Computed values

| Crystal | Symmetry | Case | experimental value | Functional | Cell volume per atom [Å³ per atom] |
|---|---|---|---|---|---|
| GeIn2Sb2Te7 | P3m1 | - | - | DFT (LDA) | 30 |
| VMoN$_{2}$ | P3m1, No. 156 | -0.5% biaxial strain in the (0001) plane | - | DFT-PBEsol | 9 |
| KLaHf2O6 | Pmm2 | - | - | SevenNet-l3i5 (machine-learned potential) | 14 |
| Ba$_{3}$HfNb$_{2}$O$_{9}$ | P4/mmm, No. 123 | - | - | DFT-PBEsol | 14 |
| ordered GaP$_{0.2}$As$_{0.4}$Sb$_{0.4}$ | R3m, No. 160 | at 3 GPa | - | DFT-PBE | 24 |
| SrCaPI | Pmm2, No. 25 | - | - | DFT-PBEsol | 41 |
| KLaSn$_{2}$O$_{6}$ | P4/mmm, No. 123 | - | - | DFT (LDA) | 13 |
| Mn$_{7}$SnO$_{12}$ | R$\bar{3}$, No. 148 | - | - | PBE+U | 11 |
| CoCu | P$\bar{6}$m2, No. 187 | - | - | PW91 | 12 |
| Eu$_{3}$FeO | Pm$\bar{3}$m, No. 221 | - | - | DFT-PBE | 24 |
| elpasolite (dipotassium sodium hexafluoroaluminate) | - | -1.5% biaxial strain in the (111) plane | unstrained K2NaAlF6 (Fm-3m): volume = 13.36 Å³/atom (diffraction) | DFT-PBEsol | 13 |
| PbCdSSe | P$\bar{6}$m2, No. 187 | - | - | rev-vdW-DF2 | 33 |
| WZ aluminum arsenide | - | -1.5% biaxial strain in the (0001) plane | unstrained AlAs (F-43m): volume = 22.67 Å³/atom (diffraction) | PBE+D2 | 22 |
| Hg2ZnN2 | I4/mmm | - | - | DFT-PBEsol | 15 |
| delta-titanium hydride | - | - | volume = 7.25 Å³/atom (diffraction) | CHGNet 0.3.0 (machine-learned potential) | 7 |
| Tl$_{3}$ClBr$_{2}$ | P$\bar{6}$m2, No. 187 | -1.2% biaxial strain in the (0001) plane | - | PET-MAD-S 1.6 (machine-learned potential) | 35 |
| Nb$_{2}$CN | Pm, No. 6 | -3% biaxial strain in the (100) plane | - | CHGNet 0.3.0 (machine-learned potential) | 11 |
| Cs$_{2}$CuSbF$_{6}$ | P4/mmm, No. 123 | at 10 GPa | - | PET-OMAD-S (machine-learned potential) | 16 |
| LiZnSb (lithium zinc antimonide) | P4/nmm, No. 129 | +0.5% biaxial strain in the (100) plane | - | DFT-r2SCAN | 21 |
| Cs2PdF6 | Fm-3m | -1% uniaxial strain along [111] | unstrained Cs2PdF6 (Fm-3m): volume = 20.25 Å³/atom (diffraction) | PET-OMAD-S (machine-learned potential) | 20 |
| PdSe2 | Pa-3 | +0.8% biaxial strain in the (111) plane | unstrained PdSe2 (Pbca): volume = 21.20 Å³/atom (diffraction) | DFT-PBE | 21 |
| BeGeAs$_{2}$ | I$\bar{4}$2d, No. 122 | - | - | PET-OMAD-S (machine-learned potential) | 20 |
| ordered Zr$_{0.5}$Hf$_{0.5}$O$_{2}$ | R$\bar{3}$m, No. 166 | - | - | DFT (LDA) | 10 |
| Ba$_{2}$ZrPbO$_{6}$ | I4/m, No. 87 | - | - | SevenNet-0 (machine-learned potential) | 16 |